First-principles data

KZn2InSe4 (I222) was studied in r2SCAN, where its calculated lowest direct band-gap energy E_dir equals 1.980 eV.
BaPdTe2 (I-4m2) was studied in SCAN+rVV10, where its calculated band gap equals 0.00 eV.
Within PET-OMat-S (machine-learned potential), Sn2Ge3SiN8 (R3m) is found to have a Hill-averaged shear modulus G_H of 125.0 GPa, a Young's modulus (Voigt–Reuss–Hill average) of 307.9 GPa, an elastic stiffness constant C11 of 387.3 GPa, an elastic stiffness constant C12 of 111.4 GPa, an elastic stiffness constant C13 of 79.13 GPa and an elastic stiffness constant C33 of 403.3 GPa.
Within r2SCAN, Si3Ge2Sn (P3m1) (-2.4% uniaxial strain along [0001]) is found to have a volume per atom of 22.8 A^3/atom.
Within r2SCAN, ScMnAsO (P4/nmm) (-0.5% biaxial strain in the (001) plane) is found to have a mean density of states in a window of roughly ±0.2 eV centred on E_F of 0.448 states/eV per atom, a spin polarization ratio near the Fermi energy of 14.03 %, a max. atomic spin moment m_s of 3.624 Bohr magnetons, an elastic strain energy of 0.397 meV atom⁻¹ and an average in-plane stress (σ_xx + σ_yy)/2 (tensile > 0) of -0.815 GPa.
Zr5Co (P4/mmm) was studied in EAM (force field), where its volume per atom equals 20.7 A^3/atom.
Within PBEsol, B5N2P2As (I-4m2) (at 2.5 GPa) is found to have a min. optical phonon freq. at Γ (imag. as negative) of 169.0 cm⁻¹.
Within HSE06, Sn3Ge3Si2 (P3m1) is found to have a volume per atom of 26.4 A^3/atom.
Cu2InGaSe4 (I-4) (+2% uniaxial strain along [110], other dimensions held) was studied in SevenNet-0 (machine-learned potential), where its elastic strain energy equals 2.229 meV atom⁻¹ and its σ (uniaxial, tension positive) equals 1.472 GPa.
La3As2Te (Immm) was studied in PBEsol, where its mean density of states in a window of roughly ±0.2 eV centred on E_F equals 0.331 states/eV per atom, its Hill-averaged shear modulus G_H equals 38.18 GPa, its Young's modulus (Voigt–Reuss–Hill average) equals 96.59 GPa, its VRH Poisson's ratio equals 0.265, its speed of sound (longitudinal, polycrystalline) equals 4.307 km s⁻¹ and its transverse sound velocity v_t of the polycrystalline aggregate equals 2.436 km s⁻¹.
Mg2Y (I4/mmm) was studied in HSE06, where its bulk modulus B equals 40 GPa.
Within r2SCAN, SrO2 (Cmcm) (+1% biaxial strain in the (001) plane) is found to have a volume per atom of 17.7 A^3/atom. In experiments on unstrained SrO2 (I4/mmm), the volume is 13.76 Å³/atom (diffraction).